Computed values

When rhombohedral CsAgF2 in #166 is calculated with DFT-HSE06, the calculated E_g (direct) is 5.250 eV.
When tetragonal AuIn3P2Se2 in #115 is calculated with DFT-HSE06, the calculated E_g (direct) is 0.255 eV.
When o-HfO2 in #29 is calculated with TASK, the calculated E_g (direct) is 5.945 eV. Measurements on HfO2 (monoclinic, P21/c) find a smallest direct gap of 5.61 eV (powder, 300 K, diffuse reflectance).
We ran DD-RSH-CAM+SOC on orthorhombic Sn2GeSiO8 in #65 and found that its calculated E_g (direct) is 5.051 eV.
We ran DFT-HSE06 on cubic Sr2RuH6 in #225 (+2% biaxial strain in the (001) plane) and found that its calculated E_g (direct) is 3.647 eV.
We ran LC-ωPBE on orthorhombic SiC in #44 (+1.6% biaxial strain in the (100) plane, other dimensions held) and found that its calculated E_g (direct) is 7.777 eV. When unstrained SiC (3C, F-43m) is measured, the smallest direct gap is 6.0 eV (298 K).
We ran DFT (LDA) on orthorhombic GeSi3O8 in #65 and found that its calculated E_g (direct) is 4.283 eV.
We ran r²SCAN0 on trigonal MgZnO2 in #156 (+2% biaxial strain in the (0001) plane, other dimensions held) and found that its calculated E_g (direct) is 4.256 eV. When MgZnO2 (alloy, P63mc) is measured, the band gap is 4.5 eV (film).
When orthorhombic Ca2ThS4 in #65 (-4.5% uniaxial strain along [001]) is calculated with WC, the calculated E_g (direct) is 2.412 eV.
We ran HISS on triclinic Mg2SnPbPAs3 in #1 and found that its calculated E_g (direct) is 1.343 eV.
When cubic LiRbTe in #216 is calculated with RS-DDH, the calculated E_g (direct) is 3.486 eV.
We ran DFT-HSE06 on orthorhombic Cs2CaS2 in #72 and found that its calculated E_g (direct) is 3.862 eV.
We ran HSE12 on orthorhombic LiMgN and found that its calculated E_g (direct) is 3.842 eV. Experimentally, LiMgN (alloy, Fm-3m) has a band gap of 3.2 eV (photoacoustic spectroscopy).
We ran DFT-HSE06 on tetragonal K2TaSBr5 in #107 and found that its calculated E_g (direct) is 2.689 eV.
When orthorhombic RuGa2 in #70 (at 9 GPa) is calculated with DFT-HSE06, the calculated E_g (direct) is 1.639 eV.
When rhombohedral GaN in #160 (+0.8% biaxial strain in the (0001) plane) is calculated with DFT-HSE06, the calculated E_g (direct) is 2.954 eV. In the lab, unstrained GaN (hexagonal, P63mc) shows a band gap of 3.4 eV.